Computed values

Task: estimate the r2SCAN+rVV10 result for US2I2 (C2/m).
Answer: calculated VBM–CBM gap 1.0 eV

Q: What does hybrid DFT (HSE06) give for C₃H₄N₄ (No. 14)?
A: The calculated VBM–CBM gap is 3.5 eV.

Q: What does DFT (r2SCAN) give for C1 Y2 Zn1 (No. 194)?
A: The calculated VBM–CBM gap is 0.0 eV.

Q: What does hybrid DFT (HSE06) give for B6 Br1 K3 O10 (No. 160)?
A: The calculated VBM–CBM gap is 6.7 eV.

Task: estimate the hybrid DFT (HSE06) result for C6H6Br2 (P3221).
Answer: calculated VBM–CBM gap 3.0 eV

Task: estimate the hybrid DFT (HSE06) result for N7 P3 Sr3 (No. 13).
Answer: calculated VBM–CBM gap 4.5 eV

Q: What does hybrid DFT (HSE06) give for Br6 H8 N2 Pt1 (No. 225)?
A: The calculated VBM–CBM gap is 1.9 eV.

Task: estimate the hybrid DFT (HSE06) result for Cl2 O2 U1 (No. 62).
Answer: calculated VBM–CBM gap 3.4 eV

Q: What does DFT (r2SCAN) give for In2 Mg5 (No. 72)?
A: The calculated VBM–CBM gap is 0.0 eV.

Q: What does hybrid DFT (HSE06) give for YAl6Si18O2N30 (P1)?
A: The calculated VBM–CBM gap is 1.1 eV.

Task: estimate the GW (G₀W₀@r2SCAN) result for ilmenite-type TiSnO₃ (No. 148).
Answer: calculated VBM–CBM gap 2.5 eV
When it is measured, the band gap is 1.82 eV (powder, diffuse reflectance).

Task: estimate the hybrid DFT (HSE06) result for Cd1 Cs2 Se4 Sn1 (No. 121).
Answer: calculated VBM–CBM gap 2.7 eV